Task: estimate the GGA-PBE result for HgZn4S5 in R3m.
Answer: crystal density 4.824 g/cm3, average distance from each atom to its closest neighbor 2.375 angstrom, a 3.912 angstrom, length of lattice vector c 48.50 angstrom and average of the 4 shortest interatomic distances from the Hg site 2.541 angstrom

Task: estimate the GGA-PBEsol result for orthorhombic TaSbO$_{5}$ in Pmmm.
Answer: crystal density 6.613 g/cm3, average distance from each atom to its closest neighbor 1.935 angstrom, a 3.835 angstrom, lattice constant b 3.841 angstrom and length of lattice vector c 13.05 angstrom

Q: What does GGA-PBE give for L12 Pd3Au in Pm-3m (-1% biaxial strain in the (110) plane)?
A: The crystal density is 13.56 g/cm3, the average distance from each atom to its closest neighbor is 2.797 angstrom, the smallest first-neighbour distance of palladium is 2.797 angstrom, the d$_{max}$ from Pd to its first coordination shell is 2.857 angstrom and the strain perpendicular to the (110) plane is 1.130 %.

Q: What does r²SCAN give for SnMgSi2O6 in C2/c?
A: The crystal density is 3.712 g/cm3, the average distance from each atom to its closest neighbor is 1.704 angstrom, the a is 10.70 angstrom, the lattice constant b is 9.620 angstrom, the length of lattice vector c is 5.437 angstrom and the β angle of the conventional unit cell is 109.4 deg.

Q: What does GGA-PBE give for trigonal PbZn$_{5}$S$_{6}$ in P3m1?
A: The crystal density is 4.541 g/cm3, the average distance from each atom to its closest neighbor is 2.395 angstrom, the a is 3.889 angstrom, the length of lattice vector c is 20.28 angstrom and the average of the 4 shortest interatomic distances from the Pb site is 2.826 angstrom.

Task: estimate the GGA-PBE result for Mg2TiSiO6 in R3.
Answer: crystal density 3.760 g/cm3, average distance from each atom to its closest neighbor 1.872 angstrom, a 4.962 angstrom, length of lattice vector c 13.71 angstrom and average of the 6 shortest interatomic distances from the Ti site 1.983 angstrom

Task: estimate the GGA-PBE result for Sn3Si5 in C2/c.
Answer: crystal density 4.008 g/cm3, average distance from each atom to its closest neighbor 2.462 angstrom, a 8.360 angstrom, lattice constant b 11.77 angstrom, length of lattice vector c 9.343 angstrom and β angle of the conventional unit cell 116.5 deg

Experiment gives SnO2 (cassiterite, P42/mnm) a density of 6.99 g/cm³ (pure material).
Task: estimate the GGA-PBEsol result for orthorhombic SnO$_{2}$ in Pbca.
Answer: crystal density 6.552 g/cm3, average distance from each atom to its closest neighbor 2.053 angstrom, a 5.496 angstrom, lattice constant b 9.658 angstrom, length of lattice vector c 5.756 angstrom and average of the 6 shortest interatomic distances from the Sn site 2.070 angstrom

Q: What does PBE+D3(BJ) give for orthorhombic LaSbAs$_{2}$I$_{2}$ in Pmm2 (at a pressure of 4 GPa)?
A: The crystal density is 6.399 g/cm3, the average distance from each atom to its closest neighbor is 2.874 angstrom and the first-shell ⟨d⟩ at the As site is 2.889 angstrom.

As measured, Rh (Fm-3m) has a density of 12.41 g/cm³ (wrought metal) and a = 3.804 Å (fcc).
Task: estimate the r²SCAN result for Rh.
Answer: crystal density 12.41 g/cm3, average distance from each atom to its closest neighbor 2.690 angstrom, a 3.804 angstrom and average of the 12 shortest interatomic distances from the Rh site 2.690 angstrom

Q: What does GGA-PBEsol give for rhombohedral GePb$_{4}$ in R-3m?
A: The crystal density is 8.032 g/cm3, the average distance from each atom to its closest neighbor is 2.838 angstrom, the a is 4.693 angstrom, the length of lattice vector c is 58.63 angstrom and the average of the 4 shortest interatomic distances from the Pb site is 2.921 angstrom.

Experiment gives K2CO3 (P21/c) a density of 2.428 g/cm³ (monoclinic) and a = 5.64, b = 9.8, c = 6.88 Å (photographic X-ray diffraction, on the paper's own axes).
Task: estimate the r²SCAN result for gamma-K$_{2}$CO$_{3}$.
Answer: crystal density 2.466 g/cm3, average distance from each atom to its closest neighbor 1.769 angstrom, a 5.635 angstrom, lattice constant b 9.781 angstrom, length of lattice vector c 6.845 angstrom and β angle of the conventional unit cell 99.38 deg

Task: estimate the GGA-PBE result for orthorhombic Fe$_{2}$Co$_{3}$Pt$_{3}$ in Pmmm.
Answer: crystal density 13.83 g/cm3, average distance from each atom to its closest neighbor 2.594 angstrom, a 3.716 angstrom, lattice constant b 3.777 angstrom, length of lattice vector c 7.476 angstrom and average of the 12 shortest interatomic distances from the Pt site 2.661 angstrom

Task: estimate the GGA-PBEsol result for rhombohedral Y$_{3}$AlO$_{6}$ in R3.
Answer: crystal density 5.191 g/cm3, average distance from each atom to its closest neighbor 2.031 angstrom, a 5.520 angstrom, length of lattice vector c 14.17 angstrom and average of the 6 shortest interatomic distances from the Y site 2.276 angstrom

Task: estimate the GGA-PBEsol result for tetragonal ZnBa$_{2}$Ca$_{2}$Pd$_{3}$O$_{8}$ in P4/mmm.
Answer: crystal density 5.859 g/cm3, average distance from each atom to its closest neighbor 2.113 angstrom, a 3.962 angstrom, length of lattice vector c 15.66 angstrom and average of the 2 shortest interatomic distances from the Zn site 1.756 angstrom

In experiments on unstrained CoAl2O4 (spinel, Fd-3m), the density is 4.5 g/cm³ (X-ray density).
Q: What does LDA give for cobalt blue (CoAl$_{2}$O$_{4}$) (-1.2% strain applied along the [110] axis)?
A: The crystal density is 4.595 g/cm3, the average distance from each atom to its closest neighbor is 1.898 angstrom, the smallest first-neighbour distance of oxygen is 1.890 angstrom, the d$_{max}$ from O to its first coordination shell is 1.920 angstrom and the average lateral strain is 0.371 %.